| Compound | Symmetry | System | measured | Method | Result |
|---|---|---|---|---|---|
| Nb1 Ta1 V1 | Imma, orthorhombic | - | - | DFT-PBE | lattice constant a 5.197 Å; lattice constant b 5.306 Å; lattice constant c 7.357 Å; density 10.63 g/cm³; mean distance to the nearest neighbour 2.749 Å; shortest distance from V to its first shell of neighbours 2.598 Å |
| Ge2 Se1 Te1 | P4/mmm, tetragonal | under 2 GPa pressure | - | DFT-r2SCAN | lattice constant a 4.061 Å; lattice constant c 5.744 Å; density 6.168 g/cm³; mean distance to the nearest neighbour 2.871 Å; shortest distance from Te to its first shell of neighbours 2.871 Å; longest distance from Te to its first shell of neighbours 2.872 Å |
| Mo1 O6 W1 | Pmm2, orthorhombic | biaxially strained by -2.4% in the (001) plane | - | DFT-PBE | lattice constant a 3.700 Å; lattice constant b 7.354 Å; lattice constant c 4.221 Å; density 5.433 g/cm³; mean distance to the nearest neighbour 1.803 Å; shortest distance from W to its first shell of neighbours 1.744 Å |
| As7 Cu9 Mn3 Pr2 | Pm, monoclinic | - | - | DFT-PBE | lattice constant a 9.917 Å; lattice constant b 4.008 Å; lattice constant c 9.929 Å; β of the conventional cell 120.0 ° |
| Fe9 Mg2 O16 Zn1 | C222, orthorhombic | - | - | PBE+U | lattice constant a 8.520 Å; lattice constant b 8.567 Å; lattice constant c 8.571 Å |
| Cu1 Fe1 Li2 O4 | I-4m2, tetragonal | - | - | DFT-PBEsol | lattice constant a 4.030 Å; lattice constant c 8.284 Å; density 4.869 g/cm³; mean distance to the nearest neighbour 1.945 Å |
| As7 Cr12 Lu2 | Pm, monoclinic | - | - | DFT-PBE | lattice constant a 9.729 Å; lattice constant b 3.798 Å; lattice constant c 9.776 Å; β of the conventional cell 119.5 ° |
| Ge2 Hf1 O8 Zr1 | I-4, tetragonal | biaxially strained by -1% in the (001) plane | - | DFT-PBE | lattice constant a 4.850 Å; lattice constant c 10.74 Å; density 7.137 g/cm³; mean distance to the nearest neighbour 1.843 Å; shortest distance from Zr to its first shell of neighbours 2.132 Å; longest distance from Zr to its first shell of neighbours 2.299 Å |
| Sb2 Se1 Te2 | C2/m, monoclinic | - | - | DFT-PBEsol | lattice constant a 19.83 Å; lattice constant b 4.188 Å; lattice constant c 7.241 Å; density 6.442 g/cm³; mean distance to the nearest neighbour 2.893 Å; β of the conventional cell 97.97 ° |
| Ga6 K1 Na3 | I4mm, tetragonal | biaxially strained by -3% in the (001) plane | - | DFT (LDA) | lattice constant a 5.688 Å; lattice constant c 13.49 Å; density 4.004 g/cm³; mean distance to the nearest neighbour 2.684 Å; shortest distance from Ga to its first shell of neighbours 2.297 Å; longest distance from Ga to its first shell of neighbours 3.176 Å |
| NiSb2 | Pnnm | -1.2% biaxial strain in the (001) plane | NiSb2 (Pnnm): a = 5.17, b = 6.31, c = 3.83 Å (on the paper's own axes); unstrained NiSb2 (marcasite, Pnnm): density = 8.01 g/cm³ (from X-ray cell) | DFT-PBE | lattice constant a 5.158 Å; lattice constant b 6.293 Å; lattice constant c 3.935 Å; density 7.857 g/cm³; mean distance to the nearest neighbour 2.532 Å; shortest distance from Ni to its first shell of neighbours 2.532 Å |
| Fe5Ni2 | C2/m | - | - | DFT-PBEsol | lattice constant a 8.235 Å; lattice constant b 2.432 Å; lattice constant c 7.692 Å; density 8.624 g/cm³; mean distance to the nearest neighbour 2.426 Å; β of the conventional cell 97.60 ° |
| B1 Ga2 In1 N4 | Cm, monoclinic | under 10 GPa pressure | - | DFT-PBEsol | lattice constant a 11.30 Å; lattice constant b 3.039 Å; lattice constant c 5.330 Å; density 6.475 g/cm³; mean distance to the nearest neighbour 1.751 Å; shortest distance from B to its first shell of neighbours 1.553 Å |
| Nb1 P2 Ta1 | Imm2, orthorhombic | Imm2 configuration, 50% heteroatomic pairs | - | DFT-PBE | lattice constant a 3.348 Å; lattice constant b 3.335 Å; lattice constant c 34.25 Å; density 8.751 g/cm³; mean distance to the nearest neighbour 2.537 Å |
| Ba1 Cr4 La3 O12 | Pm, monoclinic | - | - | PBE+U | lattice constant a 5.556 Å; lattice constant b 7.924 Å; lattice constant c 5.591 Å; β of the conventional cell 90.40 ° |
| HoPtBi | F-43m | - | a = 6.632 Å (powder X-ray diffraction) | DFT-PBEsol | lattice constant a 6.656 Å; density 12.82 g/cm³; mean distance to the nearest neighbour 2.882 Å |
| Cd3 S1 Se3 Zn1 | Cm, monoclinic | biaxially strained by +2% in the (001) plane | - | DFT-PBEsol | lattice constant a 15.82 Å; lattice constant b 4.234 Å; lattice constant c 7.153 Å; density 5.319 g/cm³; mean distance to the nearest neighbour 2.522 Å; shortest distance from Zn to its first shell of neighbours 2.454 Å |
| Hf3 Se8 Zr1 | P2/m, monoclinic | biaxially strained by +1.5% in the (100) plane | - | PBE+D3(BJ) | lattice constant a 6.031 Å; lattice constant b 7.561 Å; lattice constant c 6.538 Å; density 7.009 g/cm³; mean distance to the nearest neighbour 2.681 Å; shortest distance from Se to its first shell of neighbours 2.680 Å |
| W2Mo2Se7Te | Pm | +1% biaxial strain in the (001) plane | - | PBE+D3(BJ) | lattice constant a 5.779 Å; lattice constant b 3.340 Å; lattice constant c 12.87 Å; density 8.290 g/cm³; mean distance to the nearest neighbour 2.554 Å; shortest distance from Mo to its first shell of neighbours 2.536 Å |
| CuPt-ordered InGaSb2 | - | - | - | DFT-PBE | lattice constant a 4.546 Å; lattice constant c 22.31 Å; density 5.341 g/cm³; mean distance to the nearest neighbour 2.741 Å; shortest distance from In to its first shell of neighbours 2.823 Å; longest distance from In to its first shell of neighbours 2.867 Å |
| wurtzite-derived Zn3WN4 | - | biaxially strained by -3.6% in the (100) plane | Zn3WN4 (Pmn21): a = 6.56, b = 5.681, c = 5.324 Å (synchrotron powder XRD, on the paper's own axes) | DFT-PBEsol | lattice constant a 6.734 Å; lattice constant b 5.418 Å; lattice constant c 5.115 Å; density 7.759 g/cm³; mean distance to the nearest neighbour 1.914 Å; shortest distance from W to its first shell of neighbours 1.854 Å |
| Mn3 Sn1 | P63/mmc, hexagonal | biaxially strained by -0.8% in the (0001) plane | - | DFT-PBEsol | lattice constant a 5.323 Å; lattice constant c 4.268 Å; density 8.993 g/cm³; mean distance to the nearest neighbour 2.483 Å; shortest distance from Sn to its first shell of neighbours 2.665 Å; longest distance from Sn to its first shell of neighbours 2.712 Å |
| Ti2NbTa2C5 | R3m | - | - | DFT-PBEsol | lattice constant a 3.108 Å; lattice constant c 37.93 Å; density 9.588 g/cm³; mean distance to the nearest neighbour 2.187 Å; shortest distance from Ti to its first shell of neighbours 2.169 Å; longest distance from Ti to its first shell of neighbours 2.182 Å |
| chalcopyrite magnesium silicon nitride | - | [001] axis strained uniaxially by -1.6% | unstrained MgSiN2 (Pna21): density = 3140 kg/m³ (ceramic, 300 K) | DFT-PBE | lattice constant a 4.656 Å; lattice constant c 7.952 Å; density 3.098 g/cm³; mean distance to the nearest neighbour 1.849 Å; shortest distance from N to its first shell of neighbours 1.762 Å; longest distance from N to its first shell of neighbours 1.762 Å |